Crystal; Space group; System; measured; Functional; Remark; Result
C2 Si3 Sn1; P3m1; -; -; rev-vdW-DF2; -; density of states within about 0.2 eV of the Fermi level 0.264 states/eV per atom
Hf1 Ir2 Nb1 O8; C2/m; under uniaxial strain of -1% in the [001] direction; -; DFT (PBE); -; "density of states within about 0.4 eV of the Fermi level 0.305 states/eV per atom; energy relative to the unstrained cell 0.363 meV/atom; uniaxial stress, positive in tension -0.902 GPa"
In1 N4 Sc3; P-6m2; -; -; GW (G0W0 from PBE); -; calculated band gap 1.81 eV
CaSe3; Pmm2; -; -; PBE+D3(BJ); -; volume 25.4 Å³/atom
As1 Ga4 P3; Amm2; -; -; DFT (PBE); -; mean electron effective mass 0.09 m_e
Al4 B1 Ga1 N6; P3m1; -; -; PET-OMat-S (machine-learned potential); -; volume 10.1 Å³/atom
cubic InN; -; biaxial ε_∥ = +3%, (111) plane; -; DFT (PBEsol); -; lowest optical phonon at the zone centre (negative if imaginary) 416.4 cm⁻¹
Co4SiGe3; Pm; -; -; rSCAN; doubtful: it includes the strain energy of another functional's geometry; formation energy -0.16 eV/atom
Ge3 Ni4 Si1; R3; -; -; MACE-MPA-0 (machine-learned potential); without LO-TO splitting; highest zone-center phonon frequency 320 cm-1
Al1 Na1 Si1; P4/nmm; under uniaxial strain of -0.75% in the [001] direction; unstrained Al1 Na1 Si1 (P4/nmm): band gap = 0 eV (a metal, no gap); DFT (PBEsol); -; calculated band gap 0.00 eV
Ba1 Y2 Zr1; P-6m2; under uniaxial strain of -1% in the [1-100] direction; -; PET-MAD-S 1.6 (machine-learned potential); -; volume 33.9 Å³/atom
S3 Se1 Ti2; P3m1; -; -; LDA (VWN); doubtful; density of states within about 0.2 eV of the Fermi level 0.235 states/eV per atom
Ti2V2Si3Pd; Pmmm; -; -; DFT (PBEsol); -; density of states within about 0.2 eV of the Fermi level 0.805 states/eV per atom
O8 Si3 Sn1; C2/m; -; -; DFT (PBEsol); -; volume 8.8 Å³/atom
Cd2 Hg1 S4 Zn1; P3m1; under uniaxial strain of -3% in the [11-20] direction; -; SevenNet-l3i5 (machine-learned potential); -; "energy relative to the unstrained cell 3.112 meV/atom; uniaxial stress, positive in tension -1.345 GPa"
K1 Na1 Se1; Pnma; -; volume = 28.00 Å³/atom (diffraction); WC; -; volume 27.6 Å³/atom